MgZn2As2 [P-3m1] was studied in optB86b-vdW, where its atomic volume equals 19.1 Å^3/atom.
Within vdW-DF3-opt2, rhombohedral In₃Te₂ [R3̄m, No. 166] is found to have an atomic volume of 30.9 Å^3/atom.
Within r²SCAN, antiperovskite Sc3InN [Pm-3m] is found to have an atomic volume of 17.7 Å^3/atom. Experimentally, it has a volume of 17.60 Å³/atom (diffraction).
monoclinic Mg₂Te₃O₈ [C2/c, No. 15] was studied in r²SCAN, where its atomic volume equals 14.5 Å^3/atom.
monoclinic Ba₂GeTe₂Se₂ [P2₁/m, No. 11] was studied in r2SCAN+rVV10, where its atomic volume equals 33.9 Å^3/atom. As measured, it has a volume of 33.13 Å³/atom (diffraction).
Cu2TiAl [Fm-3m] was studied in r²SCAN, where its atomic volume equals 13.4 Å^3/atom. Experimentally, it has a volume of 13.66 Å³/atom (diffraction).
Within r²SCAN, KNa2AgO2 [Pnnm] is found to have an atomic volume of 17.9 Å^3/atom.
monoclinic LaRh₃Sb₂ [C2/m, No. 12] was studied in r²SCAN, where its atomic volume equals 20.1 Å^3/atom.